DFT results

NaYSeTe (space group R3m) by PET-MAD-S 1.6 (machine-learned potential) => V/N 28.4 A^3/atom
NaInSnO<sub>4</sub> (space group Pmc2<sub>1</sub>) by r2SCAN meta-GGA (remark: doubtful) => directionally averaged hole effective mass (harmonic mean) 1.737 mₑ
Bi2S3, sheet, +6% uniaxial strain along a shortest lattice vector, other dimensions held by PBE+D3 => electron affinity 5.74 eV
SbPbAsO<sub>6</sub> (space group P312) by mBJ => calculated minimum direct band gap 3.602 eV
HZO (HfZrO<sub>4</sub>) (space group Cmmm) by optB86b-vdW => calculated minimum direct band gap 3.749 eV
SnPtS<sub>4</sub> (space group P2/m), +1% biaxial strain in (100), no Poisson relaxation by PET-OMat-S+D3(BJ) (machine-learned potential) => energy difference ΔE with respect to the unstrained lattice 2.635 meV/atom, average in-plane stress (tensile positive) 2.057 GPa
SrAu<sub>5</sub> (space group P6/mmm) by DFT (PBEsol) => ρ 14.37 g/cm³, average distance from each atom to its closest neighbor 2.870 angstrom, a-axis length 5.596 angstrom, lattice constant c 4.569 angstrom, average first-shell bond length around the Au site 2.798 angstrom; vs measured: a = 5.627, c = 4.616 Å (diffraction)
Ag<sub>2</sub>CuAl (space group P3m1), [11-20] axis strained uniaxially by +0.8% by PBE+D3 (remark: doubtful) => mean Fermi velocity ⟨v<sub>F</sub>⟩ 9.354 10⁵ m/s
Ge<sub>5</sub>Si (space group P-3m1) by GFN1-xTB (tight binding) => C44 33.00 GPa, Poisson's ratio from the Hill-averaged bulk and shear moduli 0.281, theoretical Vickers hardness (H<sub>v</sub>, empirical model) 5.451 GPa, longitudinal wave velocity of the polycrystalline aggregate 5.119 km/s, shear sound speed (polycrystalline) 2.825 km/s, Debye temperature from elastic constants 325.2 K
Ga<sub>3</sub>AlSb<sub>4</sub> (space group Amm2), [010] axis strained uniaxially by -1% by PBE0@PBE => calculated band gap 1.63 eV
Li<sub>2</sub>Mn<sub>3</sub>TaO<sub>8</sub> (space group C2/m) by PET-OMat-S (machine-learned potential) => V/N 11.4 A^3/atom
Sn<sub>3</sub>BrI<sub>5</sub> (space group P3m1), same cell size and shape as Ge<sub>3</sub>BrI<sub>5</sub> by rVV10 => average distance from each atom to its closest neighbor 3.122 angstrom, ⟨d<sub>NN</sub>⟩ (Sn site, 6-fold coordination) 3.133 angstrom